Task: estimate the GGA-PBEsol result for GdCu₂Ge₂ (gadolinium copper germanide) in I4/mmm.
Answer: unit-cell parameter a 4.030 angstrom, c 10.15 angstrom, theoretical density 8.651 g/cm^3, mean nearest-neighbour distance 2.545 angstrom and shortest interatomic contact 2.406 angstrom
In the lab, it shows a = 4.059, c = 10.233 Å (single crystal, single-crystal X-ray diffraction).

Q: What does r²SCAN give for Sc₃PdO (scandium palladium oxide) in Cmcm?
A: The unit-cell parameter a is 3.336 angstrom, the cell length b is 11.58 angstrom, the c is 8.560 angstrom, the theoretical density is 5.169 g/cm^3, the mean nearest-neighbour distance is 2.353 angstrom and the shortest interatomic contact is 2.225 angstrom.

Q: What does rVV10 give for 4Hc-tantalum diselenide in P6₃mc?
A: The unit-cell parameter a is 3.497 angstrom and the c is 25.80 angstrom.
Experimentally, it has a = 3.436, c = 25.532 Å (4Hc).

Q: What does r²SCAN give for TiAl6 in C2/m?
A: The unit-cell parameter a is 9.563 angstrom, the cell length b is 2.838 angstrom, the c is 8.426 angstrom, the theoretical density is 3.078 g/cm^3, the mean nearest-neighbour distance is 2.764 angstrom and the angle between the a and c axes of the conventional cell is 98.22 deg.

Q: What does HSE give for Cd substituting for Co (site 2 of 2) in Co2B2O5 in P-1 (1 in 8)?
A: The unit-cell parameter a is 3.217 angstrom, the cell length b is 6.197 angstrom, the c is 9.384 angstrom, the mean distance between the dopant and its 6 nearest neighbours is 2.269 angstrom and the ΔV_atom/V_atom is 2.822 %.

Task: estimate the GGA-PBEsol result for YTaN₂ (yttrium tantalum nitride) in P6₃/mmc.
Answer: unit-cell parameter a 3.152 angstrom and c 10.99 angstrom

Q: What does HSE give for K incorporated on the Li sublattice in lithium oxide in Fm-3m (1/32 substitution)?
A: The unit-cell parameter a is 4.664 angstrom, the mean distance between the dopant and its 4 nearest neighbours is 2.335 angstrom and the ΔV_atom/V_atom is 6.509 %.

Q: What does r²SCAN give for Mg2Si2P3As in C2?
A: The unit-cell parameter a is 11.77 angstrom, the cell length b is 5.752 angstrom, the c is 5.789 angstrom and the angle between the a and c axes of the conventional cell is 118.9 deg.

Task: estimate the r²SCAN result for Zn substituting for Bi in tetragonal scheelite BiVO4 in I41/a (25% Zn).
Answer: unit-cell parameter a 5.038 angstrom, c 11.43 angstrom and ΔV_atom/V_atom -4.804 %

Q: What does r²SCAN+D3(BJ) give for I incorporated on the Se sublattice (site 1 of 3) in ordered GeS₀.₅Se₁.₅ in Cm (1/18 substitution)?
A: The unit-cell parameter a is 11.16 angstrom, the cell length b is 6.081 angstrom, the c is 6.158 angstrom, the mean distance between the dopant and its 2 nearest neighbours is 2.750 angstrom and the ΔV_atom/V_atom is 1.134 %.

Q: What does GGA-PBEsol give for InSb3Se6 in P21/m?
A: The unit-cell parameter a is 9.392 angstrom, the cell length b is 3.985 angstrom, the c is 14.37 angstrom, the theoretical density is 5.902 g/cm^3, the mean nearest-neighbour distance is 2.700 angstrom and the angle between the a and c axes of the conventional cell is 93.35 deg.

Q: What does r²SCAN give for C substituting for N in Y2PtN2 in I4/mmm (1 in 10)?
A: The unit-cell parameter a is 3.461 angstrom, the c is 12.66 angstrom, the mean distance between the dopant and its 6 nearest neighbours is 2.392 angstrom and the ΔV_atom/V_atom is 0.997 %.

Q: What does HSE give for Ge incorporated on the Si sublattice in X1-LSO (1/4 substitution)?
A: The unit-cell parameter a is 9.148 angstrom, the cell length b is 6.655 angstrom, the c is 6.685 angstrom, the mean distance between the dopant and its 4 nearest neighbours is 1.749 angstrom and the ΔV_atom/V_atom is 1.750 %.

Task: estimate the r²SCAN result for intermetallic NiCu₂Zn₃ in P-3m1.
Answer: unit-cell parameter a 4.102 angstrom and c 10.00 angstrom

Q: What does r²SCAN give for KNbO3 in Amm2?
A: The unit-cell parameter a is 3.966 angstrom, the cell length b is 5.716 angstrom and the c is 5.742 angstrom.
As measured, it has a = 4.007 Å (perovskite, on the paper's own axes).

Task: estimate the r²SCAN result for intermetallic AuAg₂In in P4/mmm.
Answer: unit-cell parameter a 4.122 angstrom and c 4.323 angstrom

Q: What does r²SCAN give for Sc incorporated on the Zn sublattice in wurtzite zinc oxide (1/18 substitution)?
A: The unit-cell parameter a is 3.262 angstrom, the c is 5.255 angstrom, the mean distance between the dopant and its 4 nearest neighbours is 2.000 angstrom and the ΔV_atom/V_atom is 1.883 %.

Task: estimate the r²SCAN result for P incorporated on the Ge sublattice in yttrium oxyorthogermanate in C2/c (1/4 substitution).
Answer: unit-cell parameter a 14.73 angstrom, cell length b 6.852 angstrom, c 10.57 angstrom, mean distance between the dopant and its 4 nearest neighbours 1.547 angstrom and ΔV_atom/V_atom 0.288 %

Task: estimate the r²SCAN result for Zr3Sb4 in I4/mmm.
Answer: unit-cell parameter a 3.857 angstrom and c 22.43 angstrom

Task: estimate the r²SCAN result for In2Al2NAs3 in Amm2.
Answer: unit-cell parameter a 4.012 angstrom, cell length b 7.858 angstrom and c 11.05 angstrom

Task: estimate the r²SCAN result for N substituting for C in Hf2TlC in P63/mmc (1 in 8).
Answer: unit-cell parameter a 3.324 angstrom, c 14.68 angstrom, mean distance between the dopant and its 6 nearest neighbours 2.258 angstrom and ΔV_atom/V_atom -0.669 %

Q: What does GGA-PBEsol give for P incorporated on the O sublattice (next to 4 Gd) in pyrochlore gadolinium titanate (1/28 substitution)?
A: The unit-cell parameter a is 10.36 angstrom, the mean distance between the dopant and its 4 nearest neighbours is 2.614 angstrom and the ΔV_atom/V_atom is 6.898 %.

Q: What does r²SCAN give for S incorporated on the Br sublattice in a sheet of lanthanum dibromide (1/24 substitution) (remark: doubtful: the cells may differ in a second way, such as a distortion that only some of them made, so their differences needn't come from the stated change)?
A: The unit-cell parameter a is 4.156 angstrom, the out-of-plane distance between the outermost atoms is 3.925 angstrom, the mean distance between the dopant and its 3 nearest neighbours is 2.740 angstrom and the per-atom area change ΔA/A0 is 1.066 %.

Task: estimate the r²SCAN result for Cd incorporated on the Al sublattice (next to 1 C and 3 N) in Al₆C₃N₂ in R-3m (1/18 substitution).
Answer: unit-cell parameter a 3.279 angstrom, c 40.67 angstrom, mean distance between the dopant and its 4 nearest neighbours 2.279 angstrom and ΔV_atom/V_atom 2.435 %